According to GGA-PBEsol, Sc₂TiN₃ [I4/mmm, No. 139] has a bulk modulus B of 237 GPa.

According to SOGGA, Ca₂IrCdC [P4/mmm, No. 123] has an average volume per atom of 19.8 A^3/atom.

At the PET-OMat-S (machine-learned potential) level, tetragonal SiS2 [I-42d] shows an average volume per atom of 23.3 A^3/atom. As measured, it has a volume of 21.34 Å³/atom (diffraction).

At the MACE-MPA-0 (machine-learned potential) level, Sr2LuAsO6 [Fm-3m] shows an average volume per atom of 12.9 A^3/atom.